At the GGA-PBE level, Sn3ZnSeTe3 in R3m shows a mean electron mass of 0.62 m_e.
According to SevenNet-l3i5 (machine-learned potential), Ba2ZrTiO6 in Fm-3m (at 5 gigapascals) has a volume of 13.8 Å³/atom.
According to GGA-PBEsol, RuPdAl2 in P4/mmm has a theoretical band gap of 0.00 eV.
According to RPBE, Tl3VSe4 in I-43m has a volume of 33.6 Å³/atom.
According to LDA, SiC in P63/mmc has a density of states within about 0.2 eV of the Fermi level of 0.116 states/eV per atom.
At the HSE level, Cd4SSe2Te in P3m1 (-1% biaxial strain parallel to (0001)) shows a theoretical smallest direct gap of 0.572 eV.
In experiments on Cu2ZnSnS4 (I-4), the volume is 20.02 Å³/atom (293 K, diffraction). According to GGA-PBE, Cu2ZnSnS4 in I-4 has a volume of 20.5 Å³/atom.
When GeSe (Pnma) is measured, the smallest direct gap is 1.15 eV (single crystal, room-temperature absorption). According to GGA-PBEsol, GeSe (germanium selenide) in P6_3mc has a theoretical smallest direct gap of 0.805 eV.
According to PET-OMAD-S (machine-learned potential), Ba2ZrSnO6 in Fm-3m ([111] axis strained uniaxially by +1.5%) has an energy relative to the unstrained cell of 2.105 meV/atom and a uniaxial stress, positive in tension of 3.132 GPa.
At the LAK level, MgLa2TiO6 in P4/mmm (on the lattice of MgLa2SiO6) shows a theoretical band gap of 2.36 eV.
When unstrained ZnSe (wurtzite, P63mc) is measured, the band gap is 2.8 eV (300 K, direct). According to GW (G0W0 from PBE), wurtzite ZnSe in P63mc (+1.5% biaxial strain in the (0001) plane) has a theoretical band gap of 2.34 eV.
At the LDA level, HgZnSeTe in R3m (-3% biaxial strain in the (10-10) plane) shows an energy relative to the unstrained cell of 12.44 meV/atom and a mean in-plane stress, positive in tension of -2.327 GPa.
Experimentally, S (Fddd) has a Young's modulus of 19.4 GPa. Experimentally, S (orthorhombic, Fddd) has a shear modulus of 5.3 GPa (single crystal, 298 K, isotropic aggregate value). At the PET-MAD-S 1.6 (machine-learned potential) level, S (sulfur) in P3_121 shows a shear modulus (Hill average) of 4.88 GPa, a Young's modulus (Hill average) of 12.67 GPa, an elastic constant C11 of 7.22 GPa, an elastic constant C12 of 3.44 GPa, an elastic constant C13 of 5.73 GPa and an elastic constant C33 of 95.03 GPa.
According to GGA-PBEsol, SnZnSeTe in R3m has a lattice constant a of 4.082 Å, a lattice constant c of 20.23 Å, a density of 6.666 g/cm³ and a mean distance to the nearest neighbour of 2.811 Å.
According to r²SCAN, Ba4Ti2MnO10 in I4/mmm has a largest spin moment on one atom of 2.940 μB.
At the GGA-PBEsol level, pyrite-type PtSb2 in Pa-3 shows a density of states within about 0.4 eV of the Fermi level of 0.174 states/eV per atom.
At the SCAN level, NaNbO2S in P4/mmm (at 10 gigapascals) (remark: doubtful) shows a hole mass (harmonic mean over directions) of 0.318 m_e.
As measured, Nb2O5 (amorphous) has a band gap of 3.4 eV. According to GGA-PBE, Nb2O5 (niobium pentoxide) in P2_1/m has a theoretical band gap of 2.69 eV.
According to GGA-PBEsol, Cr2FeCoO6 in R3 (+0.5% biaxial strain parallel to (11-20)) has a net moment of 1.06 μB/atom.
According to GGA-PBEsol, In5Al2SbAs6 in Imm2 has a density of 5.193 g/cm³, a mean distance to the nearest neighbour of 2.593 Å, a lattice constant a of 4.267 Å, a lattice constant b of 4.268 Å, a lattice constant c of 42.12 Å and a mean distance from the Sb site to its 4 nearest neighbours of 2.761 Å.
According to rVV10, TaNbCN in Cm has a theoretical band gap of 0.00 eV.
According to GFN1-xTB (tight binding), Ge2Si3 in Imm2 has a volume of 22.9 Å³/atom.
Experiment gives Pb0.5Sr0.5TiO3 (alloy) an optical gap of 3.55 eV (film). At the GGA-PBEsol level, PbSrTi2O6 in Fm-3m shows a theoretical band gap of 1.94 eV.
When unstrained ZrSiTe (P4/nmm) is measured, the volume is 21.66 Å³/atom (295 K, diffraction). According to LDA, ZrSiTe (zirconium silicon telluride) in P4/nmm (+0.5% biaxial strain parallel to (100)) has a volume of 20.2 Å³/atom.
At the LDA level, Sn3S4Se2 in Cm (-2.25% biaxial strain parallel to (001)) shows a theoretical smallest direct gap of 0.750 eV.
At the LDA level, Li2TaNbO6 in C2 shows a mean electron mass of 1.36 m_e.
According to LDA, Ga4TeSeS2 in Pm has a hole mass (harmonic mean over directions) of 0.511 m_e, a shear modulus (Hill average) of 10.52 GPa, a Young's modulus (Hill average) of 27.97 GPa, a Poisson's ratio (Hill average) of 0.330 and a longitudinal speed of sound in a polycrystal of 2.987 km/s.
In the lab, unstrained Ca2In (Pnma) shows a volume of 32.53 Å³/atom (diffraction). According to GGA-PBEsol, Ca2In in Pnma (+1% biaxial strain in the (001) plane) has a volume of 31.2 Å³/atom.
At the HSE03 level, Ba2TiSnO6 in Pmm2 shows a theoretical smallest direct gap of 3.337 eV.
At the GGA-PBEsol level, Pb3Hg3S2Se4 in P4mm (remark: doubtful) shows a density of states within about 0.4 eV of the Fermi level of 0.216 states/eV per atom.
According to GGA-PBE, KAgIn2Te4 in I-4 has a density of 4.619 g/cm³, a mean distance to the nearest neighbour of 2.911 Å, a lattice constant a of 7.177 Å, a lattice constant c of 12.38 Å and a mean distance from the Te site to its 3 nearest neighbours of 2.872 Å.
According to MACE-MPA-0 (machine-learned potential), ZrMoN2 in R-3m has a volume of 11.3 Å³/atom.